First-principles data

compound	space group	case	theory	computed electronic band gap [eV]	measured
GaCuSO	R3m	-	SOGGA11-X	3.1	-
wurtzite InAs	-	(101̄0)-plane biaxial strain: +1.6%, cell clamped out of plane	DFT-r2SCAN	0.0	InAs (wurtzite, P63mc): band gap = 0.44 eV (nanostructure, 300 K, polarized photocurrent spectroscopy)
ordered Cd₀.₅Zn₀.₅Te	No. 33	under uniaxial strain of -1.2% in the [001] direction	DFT-r2SCAN	1.5	-
ordered In₀.₇₅Ga₀.₂₅S	No. 156	-	DFT-HSE06	1.6	-
Sb₂O₅	No. 15	-	TM	0.9	Sb2O5 (phase not stated): band gap = 3.0 eV (anodic passive film on the metal)
ZrC₁₂	No. 225	-	DFT-HSE06	0.0	-
AlSiTe3	C2/m	-	HSE06+D3(BJ)	1.7	-
InAu₃Ni	No. 107	(100) in-plane biaxial strain of -1%	DFT-PBEsol	0.0	-
hcp Cu	-	-	sX-LDA	0.0	Cu (Fm-3m): band gap = 0 eV (a metal, no gap)
TaF₅	No. 85	in the VF₅ lattice	DD-PBE0	10.2	-
Mg3N2	P-3m1	-3% biaxial strain in the (11-20) plane	DFT-r2SCAN	2.5	unstrained Mg3N2 (anti-bixbyite, Ia-3): band gap = 2.8 eV
Ni₈Mg	No. 139	without spin polarization	DFT-r2SCAN	0.0	-